formula; space group; system; experimental value; functional; remark; result
Ti2NbN3; Immm, no. 71; (001)-oriented surface, 13.6 Å film; -; r2SCAN; doubtful: it includes the strain energy of another functional's geometry; surface energy 2.8 J/m2
Ca3Ag3As2P; P-62m, no. 189; -; -; LDA; -; bulk modulus 80 GPa
MoN; P63/mmc; neutral N vacancy, 32-atom cell, N-rich; -; r2SCAN; -; formation energy 1.6 eV
Sn; P63/mmc; -; Sn (I41/amd): volume = 27.05 Å³/atom (diffraction); r2SCAN; -; volume 35 Å³/atom